First-principles data

Föppl-structure LiO ((112̄0) biaxial strain, ε = -3%) was studied in PET-OMat-S (machine-learned potential), where its volume per atom equals 7.9 A^3/atom. When unstrained LiO (P63/mmc) is measured, the volume is 8.47 Å³/atom (diffraction).

Within r2SCAN+D3(BJ), InGa3P4 (P-4m2) is found to have a theoretical bandgap energy of 1.79 eV.

Within PBEsol, AlRu (P63/mmc) (on the lattice of AlCu) is found to have a product of resistivity and electron mean free path, averaged over directions of 6.660 10⁻¹⁶ Ω m², a bulk resistivity × MFP, basal plane of 9.332 10⁻¹⁶ Ω m², a bulk resistivity × MFP, c direction of 4.235 10⁻¹⁶ Ω m², a Poisson's ratio (Hill) of 0.294, a v_L (polycrystal) of 7.091 km s⁻¹ and a transverse wave speed c_T in a polycrystalline solid of 3.833 km s⁻¹. As measured, unstrained AlRu (Pm-3m) has a Poisson's ratio of 0.28 (polycrystal, experimental column of Table 8).

Ga2PAs (P-4m2) (on the lattice of In2PAs) was studied in r2SCAN+rVV10, where its theoretical bandgap energy equals 0.00 eV. Experiment gives unstrained Ga2PAs (alloy, F-43m) a band gap of 2.0 eV (300 K).

Within PBEsol, GaBNP (P3m1) is found to have a reciprocal of the direction-averaged inverse hole effective mass of 0.392 m₀, a polycrystalline shear modulus in the Voigt-Reuss-Hill approximation of 120.0 GPa, an E_Hill of 290.4 GPa, a stiffness matrix element C11 of 353.6 GPa and a stiffness matrix element C12 of 79.40 GPa.

CdMgSe₂ (P3m1) was studied in HSE06@PBE, where its theoretical bandgap energy equals 2.25 eV.

Within PBEsol, PtBi₂ (Pa3̄) (at the lattice parameters of PtSb₂) is found to have a density of states within about 0.4 eV of the Fermi energy of 0.266 states/eV per atom.

Hf₂TiC₂N (P3̄m1) was studied in PBEsol, where its density of states within about 0.2 eV of the Fermi energy equals 0.179 states/eV per atom, its polycrystalline shear modulus in the Voigt-Reuss-Hill approximation equals 202.2 GPa, its E_Hill equals 483.3 GPa, its stiffness matrix element C11 equals 528.7 GPa, its stiffness matrix element C12 equals 132.3 GPa and its stiffness matrix element C13 equals 134.2 GPa.

Within PBEsol, LaIn₃ (Pm3̄m) (uniaxial strain ε = +4.5% along [110]) (remark: doubtful) is found to have a ⟨v_F⟩ of 5.721 10⁵ m/s and an E(ε) − E(0) of 12.56 meV/atom.

hexagonal La₂O₃ was studied in PBEsol, where its theoretical bandgap energy equals 3.79 eV. Experimentally, it has a band gap of 6.0 eV (indirect, approximate).

Within MACE-MPA-0 (machine-learned potential), Nb₂VCN₂ (P6̄m2) is found to have a lowest zone-center optical phonon frequency (negative if imaginary) of 101.7 cm-1.

Within HSE06@PBE, InB₃N₄ (P4̄3m) is found to have a theoretical bandgap energy of 4.70 eV.

erlichmanite (OsS₂) was studied in PBEsol (remark: without LO-TO splitting), where its maximum zone-center phonon frequency (no LO-TO splitting) equals 467 cm-1.

InAuPdCu (P3m1) was studied in PBEsol, where its bulk resistivity × MFP, basal plane equals 10.95 10⁻¹⁶ Ω m² and its bulk resistivity × MFP, c direction equals 11.94 10⁻¹⁶ Ω m².

Within PBEsol, AlBP₂ (P3m1) ((112̄0) biaxial strain, ε = -1%) is found to have a lattice strain Δd/d_0 of the (112̄0) planes of 0.506 %.

Within PBEsol, TiTaGe₂ (R3̄m) is found to have a density of states within about 0.2 eV of the Fermi energy of 0.590 states/eV per atom, a ⟨v_F⟩ of 4.086 10⁵ m/s, a polycrystalline shear modulus in the Voigt-Reuss-Hill approximation of 52.67 GPa, an E_Hill of 140.4 GPa, a stiffness matrix element C11 of 210.8 GPa and a stiffness matrix element C12 of 83.64 GPa.

RbO₂ (I4/mmm) was studied in r2SCAN, where its bulk resistivity × MFP, basal plane equals 22.80 10⁻¹⁶ Ω m² and its bulk resistivity × MFP, c direction equals 7.447 10⁻¹⁶ Ω m².

CuPt (P6̄m2) was studied in PBEsol, where its stiffness matrix element C13 equals 139.8 GPa, its stiffness matrix element C33 equals 351.4 GPa, its stiffness matrix element C44 equals 51.43 GPa, its Poisson's ratio (Hill) equals 0.338, its v_L (polycrystal) equals 4.596 km s⁻¹ and its transverse wave speed c_T in a polycrystalline solid equals 2.275 km s⁻¹.

Cr3Si-type Mo₃Al was studied in LDA, where its density of states within about 0.2 eV of the Fermi energy equals 0.421 states/eV per atom.

Within MS2, WSiC₂ (P6₃mc) is found to have a density of states within about 0.2 eV of the Fermi energy of 0.338 states/eV per atom.

Within GW (G₀W₀@PBE), InP ((110) biaxial strain, ε = -2%) is found to have a theoretical bandgap energy of 1.31 eV. Experimentally, unstrained InP (F-43m) has a band gap of 1.35 eV (300 K).

GaBAs₂ (P4̄m2) (uniaxial strain ε = -3.6% along [110]) was studied in PBEsol, where its polycrystalline shear modulus in the Voigt-Reuss-Hill approximation equals 65.44 GPa, its E_Hill equals 161.8 GPa, its E(ε) − E(0) equals 8.914 meV/atom, its σ (uniaxial, tension positive) equals -4.170 GPa, its Poisson's ratio (Hill) equals 0.236 and its v_L (polycrystal) equals 5.901 km s⁻¹.

Within PET-MAD-S 1.6 (machine-learned potential), Ta₂NbN₃ (P6̄m2) is found to have an incompressibility of 276 GPa.

Within MACE-MPA-0 (machine-learned potential), 3R-CuScO₂ is found to have a volume per atom of 13.1 A^3/atom. Measurements on it find a volume of 12.75 Å³/atom (diffraction).